TiNbSi2 (Immm), -0.5% equibiaxial strain in (001) by PBEsol → cell volume per atom 14.8 Å^3/atom
LiAgTa2O6 (R3) by PBEsol → cell volume per atom 11.4 Å^3/atom
FeNiO3 (R-3), -1% equibiaxial strain in (10-10) by PET-OMat-S (machine-learned potential) → cell volume per atom 10.1 Å^3/atom
Ti2NbGe6 (C222), -3% equibiaxial strain in (010) by PET-OMat-S (machine-learned potential) → cell volume per atom 15.6 Å^3/atom
anti-CdCl2-type Cs2O (R-3m), -2.4% biaxial strain in the (0001) plane by PBE → cell volume per atom 36.7 Å^3/atom; vs experiment: unstrained Cs2O (R-3m): volume = 33.10 Å³/atom (diffraction)
GeBiSbSe4 (I-4m2) by PET-OMAD-S (machine-learned potential) → cell volume per atom 26.1 Å^3/atom
Y2MgP2Br2 (R3m) by PET-OMat-S (machine-learned potential) → cell volume per atom 29.1 Å^3/atom
NaYZr2O6 (Amm2), P = 3 GPa by r2SCAN+D3(BJ) → cell volume per atom 13.6 Å^3/atom
IrAgCuIn (Pmmm), -0.75% biaxial strain in the (001) plane by PBEsol → cell volume per atom 15.2 Å^3/atom
Ti2Au3In3 (Amm2), P = 4.5 GPa by PBEsol → cell volume per atom 17.7 Å^3/atom
TaPtSe4 (P2/m) by rev-vdW-DF2 → cell volume per atom 22.9 Å^3/atom
SnPtSe4 (P-3m1), -1.5% equibiaxial strain in (0001) by rVV10 → cell volume per atom 24.1 Å^3/atom
V2Se8I (I422), +1.5% uniaxial strain parallel to [110] by RPBE → cell volume per atom 29.3 Å^3/atom
Ga2Al2AsN3 (Fmm2) by PBEsol → cell volume per atom 13.3 Å^3/atom
Ti6IrAu (Pm-3) by PBEsol → cell volume per atom 15.6 Å^3/atom
siderite (FeCO3) (R-3c), +1% equibiaxial strain in (11-20) by SevenNet-0 (machine-learned potential) → cell volume per atom 10.3 Å^3/atom; vs experiment: unstrained FeCO3 (R-3c): volume = 9.76 Å³/atom (diffraction)
PbCu2S2 (I4/mmm) by AM05 → cell volume per atom 17.2 Å^3/atom
AgAlTe2 (P-4m2), at 1 GPa by PET-OMat-S (machine-learned potential) → cell volume per atom 30.8 Å^3/atom; vs experiment: AgAlTe2 (I-42d) at ambient pressure: volume = 29.31 Å³/atom (diffraction)
Cr4GaS8 (F-43m) by PBE → cell volume per atom 18.7 Å^3/atom
WZrSe4 (P3m1) by r2SCAN+rVV10 → cell volume per atom 23.2 Å^3/atom
Hf3ZrO8 (P2/m), P = 3 GPa by PBE → cell volume per atom 12.6 Å^3/atom
ZnTiBr6 (R-3) by LDA → cell volume per atom 24.2 Å^3/atom
GaAl2BN4 (P3m1) by PBE → cell volume per atom 9.8 Å^3/atom
Ba2AlTaO6 (Fm-3m) by AM05 → cell volume per atom 12.7 Å^3/atom